Computed values

formula, space group, functional, remark, top zone-centre optical mode [cm^-1], lab value
CuLa2O6Pd, "R-3, rhombohedral", DFT-r2SCAN, has imaginary modes; without LO-TO splitting, 574, -
scandium niobate (ScNbO4), "Pnc2, orthorhombic", DFT-r2SCAN, without LO-TO splitting, 844, -
Ti4GeN3, P63/mmc, DFT-r2SCAN, without LO-TO splitting, 576, -
As2SSe2, "C2/m, monoclinic", r2SCAN+rVV10, without LO-TO splitting, 328, -
calcium hafnate (CaHfO3), "Cmcm, orthorhombic", DFT-r2SCAN, has imaginary modes; without LO-TO splitting, 817, -
HgSe2Zn, "Pna21, orthorhombic", r2SCAN+rVV10, without LO-TO splitting, 221, -
Ba6PtTi5O18, P3m1, DFT-r2SCAN, without LO-TO splitting, 789, -
YFe2Ge2, I4/mmm, DFT-r2SCAN, without LO-TO splitting, 258, -
CrF9Ti2, "C2, monoclinic", r2SCAN+U, without LO-TO splitting, 683, -
B-type erbium monosilicate, -, DFT-r2SCAN, without LO-TO splitting, 1003, -
C6H7NS, "Pc, monoclinic", r2SCAN+rVV10, without LO-TO splitting, 3174, -
AsBiCrO6, "C2, monoclinic", r2SCAN+U, without LO-TO splitting, 707, -
FeNiSb2Zr2, "R3m, rhombohedral", DFT-r2SCAN, without LO-TO splitting, 264, -
AlGaMgS4, "I-4, tetragonal", DFT-r2SCAN, without LO-TO splitting, 448, -
Bi2Pt3S2, "I213, cubic", DFT-r2SCAN, without LO-TO splitting, 352, -
KMoO6P, "Fddd, orthorhombic", DFT-r2SCAN, has imaginary modes; without LO-TO splitting, 1165, -
kawazulite (Bi2SeTe2), -, r2SCAN+rVV10, without LO-TO splitting, 155, "highest zone-centre phonon = 154.6 cm⁻¹ (ordered tetradymite, quintuple layers Te-Bi-Se-Bi-Te, single crystal, 10 K, Raman scattering)"
C8H24O12Si8, "R-3, rhombohedral", r2SCAN+rVV10, without LO-TO splitting, 3135, -
Hf3N2O3, "Cm, monoclinic", DFT-r2SCAN, without LO-TO splitting, 752, -
Y2NCl3, Pbcn, DFT-r2SCAN, without LO-TO splitting, 636, -
BrCa2ClF2, "P4mm, tetragonal", r2SCAN+rVV10, without LO-TO splitting, 355, -
LaNiO3, R-3c, r2SCAN+U, without LO-TO splitting, 577, -
Cu4NiS7Si2, "P1, triclinic", DFT-r2SCAN, without LO-TO splitting, 531, -
anti-CdI2-type Ti2O, P-3m1, DFT-r2SCAN, without LO-TO splitting, 498, -